When Nb replacing Zn in stannite-type Cu2GeTe4Zn (1 in 5) is calculated with HSE06 hybrid DFT (remark: doubtful), the calculated largest energy gap near the Fermi level is 0.549 eV and the calculated gap between the highest occupied and lowest unoccupied levels is 0.000 eV.
We ran HSE06 hybrid DFT on Ge replacing B (site 2 of 2) in B4NiO7 (space group Cmcm) (12.5% Ge) (remark: doubtful) and found that its calculated largest energy gap near the Fermi level is 1.168 eV.
We ran HSE06+D3(BJ) on Hf2Se5SnTe (space group Cm) and found that its calculated largest energy gap near the Fermi level is 0.383 eV and its calculated gap between the highest occupied and lowest unoccupied levels is 0.383 eV.
We ran GW (G0W0 from r²SCAN) on Se replacing Te in Cu2S2SiTe2Zn (space group C2) (1 in 8) and found that its calculated largest energy gap near the Fermi level is 1.514 eV and its calculated gap between the highest occupied and lowest unoccupied levels is 1.514 eV.
When ZnO2 (Pa-3) is measured, the band gap is 4.6 eV (nanostructure, optical absorption). We ran DFT (PBEsol) on Fe replacing Zn in zinc dioxide (ZnO2) (space group Pa-3) (12.5% Fe) (remark: doubtful) and found that its calculated largest energy gap near the Fermi level is 0.526 eV.
We ran r2SCAN meta-GGA on TiPtO4 (space group I41md) and found that its calculated largest energy gap near the Fermi level is 1.028 eV and its calculated gap between the highest occupied and lowest unoccupied levels is 1.028 eV.
We ran TASK on ordered Hg0.5Zn0.5Te (space group P1) and found that its calculated largest energy gap near the Fermi level is 0.844 eV and its calculated gap between the highest occupied and lowest unoccupied levels is 0.844 eV.
We ran DFT (PBEsol) on calcium scandium oxide (CaSc2O4) (space group I41/amd) and found that its calculated largest energy gap near the Fermi level is 3.744 eV and its calculated gap between the highest occupied and lowest unoccupied levels is 3.744 eV.
When Br5Fr2NbSe (space group I4mm) is calculated with DD-PBE0, the calculated largest energy gap near the Fermi level is 3.245 eV and the calculated gap between the highest occupied and lowest unoccupied levels is 3.245 eV.
We ran r²SCAN0 on a neutral missing Te atom (site 2 of 4) in Cd6HgS3Te4 (space group R3m) (42-atom cell) and found that its calculated largest energy gap near the Fermi level is 1.477 eV and its calculated gap between the highest occupied and lowest unoccupied levels is 1.477 eV.
When AtBi (space group C2/m) is calculated with HSE06+D3(BJ), the calculated largest energy gap near the Fermi level is 0.750 eV and the calculated gap between the highest occupied and lowest unoccupied levels is 0.750 eV.
When neutral interstitial Ca in portlandite CaH2O2 (70-atom cell) is calculated with HSE06 hybrid DFT (remark: doubtful: the moment doesn't fit the electron count, so bands are partly filled on this k-mesh), the calculated largest energy gap near the Fermi level is 5.224 eV, the calculated gap between the highest occupied and lowest unoccupied levels is 0.000 eV, the net spin magnetization integrated over the cell is 1.25 μB and the maximum spin magnetic moment on a single atom is 0.114 μB.
When K2ScTe4Y (space group P2/m) is calculated with r²SCAN0, the calculated largest energy gap near the Fermi level is 2.729 eV and the calculated gap between the highest occupied and lowest unoccupied levels is 2.729 eV.
We ran HSE06 hybrid DFT on Zn replacing Cu in stannite copper cobalt germanium sulfide (1 in 8) (remark: not the ground state) and found that its calculated largest energy gap near the Fermi level is 1.314 eV, its calculated gap between the highest occupied and lowest unoccupied levels is 0.000 eV, its net spin magnetization integrated over the cell is 11 μB and its maximum spin magnetic moment on a single atom is 2.381 μB.
Measurements on undoped CdTe (zincblende, F-43m) find a band gap of 1.56 eV (300 K). We ran HSE06 hybrid DFT on P replacing Cd in cinnabar cadmium(II) telluride (space group P3121) (1 in 12) (remark: doubtful: a missing or small moment may come from starting with too little spin, or none) and found that its calculated largest energy gap near the Fermi level is 0.540 eV, its calculated gap between the highest occupied and lowest unoccupied levels is 0.000 eV, its net spin magnetization integrated over the cell is 0.000 μB and its maximum spin magnetic moment on a single atom is 0.000 μB.
In experiments on undoped Cu2O2Sr (tetragonal, I41/amd), the band gap is 3.3 eV (direct). We ran HSE06 hybrid DFT on Ca replacing Sr in Cu2O2Sr (space group I41/amd) (1 in 6) and found that its calculated largest energy gap near the Fermi level is 3.108 eV and its calculated gap between the highest occupied and lowest unoccupied levels is 3.108 eV.
When a neutral Si interstitial in Rb2SiAs2 (space group Ibam) (30-atom cell) is calculated with r2SCAN meta-GGA, the calculated largest energy gap near the Fermi level is 1.153 eV and the calculated gap between the highest occupied and lowest unoccupied levels is 1.153 eV.
Experimentally, Cd0.75Hg0.25Te (alloy, F-43m) has an optical gap of 1.15 eV (film, electrodeposited as x = 0.72, annealed at 300 C with Hg loss, optical absorption). When Bi replacing Cd (site 2 of 2) in ordered Cd0.75Hg0.25Te (space group I-42m) (1 in 15) is calculated with r2SCAN meta-GGA, the calculated largest energy gap near the Fermi level is 0.917 eV and the calculated gap between the highest occupied and lowest unoccupied levels is 0.000 eV.
In the lab, BiO2 (monoclinic, C2/c) shows an optical gap of 2.0 eV (powder, UV-Vis diffuse reflectance). We ran HSE06 hybrid DFT on dibismuth tetroxide (BiO2) (space group P-1) and found that its calculated largest energy gap near the Fermi level is 2.262 eV and its calculated gap between the highest occupied and lowest unoccupied levels is 2.262 eV.
In experiments on undoped PbSnO3 (Fd-3m), the band gap is 2.8 eV (powder, UV-vis diffuse reflectance). When a neutral O vacancy (site 2 of 3) in PbSnO3 (space group C2/c) (40-atom cell) is calculated with GAM, the calculated largest energy gap near the Fermi level is 1.296 eV and the calculated gap between the highest occupied and lowest unoccupied levels is 1.296 eV.
When ordered K0.5Na0.5AuSe (space group Amm2) is calculated with HSE06 hybrid DFT, the calculated largest energy gap near the Fermi level is 2.517 eV and the calculated gap between the highest occupied and lowest unoccupied levels is 2.517 eV.
We ran PBEsol+D3 on a neutral missing S atom (site 1 of 2) in CdCu2S3SeSn (space group Cm) (32-atom cell) and found that its calculated largest energy gap near the Fermi level is 0.293 eV and its calculated gap between the highest occupied and lowest unoccupied levels is 0.293 eV.
We ran HISS on neutral antisite Sn on the Sr sublattice in SeSnSrTe (space group Pmm2) (32-atom cell) and found that its calculated largest energy gap near the Fermi level is 0.902 eV and its calculated gap between the highest occupied and lowest unoccupied levels is 0.902 eV.
When Pb replacing Sn (5-fold site) in O11Sn4Sr4 (space group Pm) (12.5% Pb) is calculated with PBE0, the calculated largest energy gap near the Fermi level is 2.321 eV and the calculated gap between the highest occupied and lowest unoccupied levels is 2.321 eV.
In the lab, undoped BeO (bromellite, P63mc) shows a band gap of 10.2 eV. When Ru substituting for Be in wurtzite BeO (space group P63mc) (5.56% Ru) is calculated with HSE06 hybrid DFT, the calculated largest energy gap near the Fermi level is 2.055 eV, the calculated gap between the highest occupied and lowest unoccupied levels is 0.853 eV, the net spin magnetization integrated over the cell is 2 μB and the maximum spin magnetic moment on a single atom is 1.534 μB.
We ran HSE06 hybrid DFT on a neutral missing O atom (4-fold site) in Al2BiFeO6 (space group R3) (40-atom cell) (remark: not the ground state; doubtful) and found that its calculated largest energy gap near the Fermi level is 1.133 eV.
We ran DD-r²SCANH on Mg2O3Zn (space group P42/mmc) and found that its calculated largest energy gap near the Fermi level is 5.666 eV and its calculated gap between the highest occupied and lowest unoccupied levels is 5.666 eV.
When undoped YVO4 (zircon, I41/amd) is measured, the band gap is 3.8 eV (single crystal, optical absorption and reflectance). We ran BEEF-vdW on H replacing O in scheelite-type yttrium vanadate (12.5% H) (remark: doubtful) and found that its calculated largest energy gap near the Fermi level is 2.347 eV.
In experiments on undoped ZnSnO3 (R-3), the band gap is 3.7 eV (powder, optical absorption). We ran HSE06 hybrid DFT on neutral interstitial Sn in zinc tin trioxide (ZnSnO3) (space group R32) (40-atom cell) and found that its calculated largest energy gap near the Fermi level is 1.542 eV and its calculated gap between the highest occupied and lowest unoccupied levels is 1.458 eV.
We ran rVV10 on F6InRh (space group C2/m) and found that its calculated largest energy gap near the Fermi level is 1.440 eV and its calculated gap between the highest occupied and lowest unoccupied levels is 1.440 eV.
In experiments on undoped Sr2FeNbO6 (cubic double perovskite, Fm-3m), the band gap is 2.06 eV. When a neutral missing Sr atom in strontium iron niobate (Sr2FeNbO6) (space group P21/c) (40-atom cell) is calculated with HSE06 hybrid DFT (remark: not the ground state; doubtful), the calculated largest energy gap near the Fermi level is 1.595 eV, the net spin magnetization integrated over the cell is 18 μB and the maximum spin magnetic moment on a single atom is 4.003 μB.
We ran TM on neutral antisite Al on the In sublattice (next to 2 As and 2 P) in Al3As4In3P2 (space group C222) (24-atom cell) and found that its calculated largest energy gap near the Fermi level is 1.405 eV and its calculated gap between the highest occupied and lowest unoccupied levels is 1.405 eV.